Calculations on the magnesium iridium germanide MgIrGe in No. 129 with r²SCAN yield a Vzz at the Ir nucleus of 5.65 ×10²¹ V/m² and an EFG asymmetry parameter η at the Ir site of 0.00.
With G0W0 from HSE06, we obtain for sulvanite Cu3VS4 in P-43m (on the r2SCAN structure) a computed VBM–CBM gap of 2.18 eV. As measured, Cu3VS4 (P-43m) has a band gap of 1.3 eV (infrared absorption edge).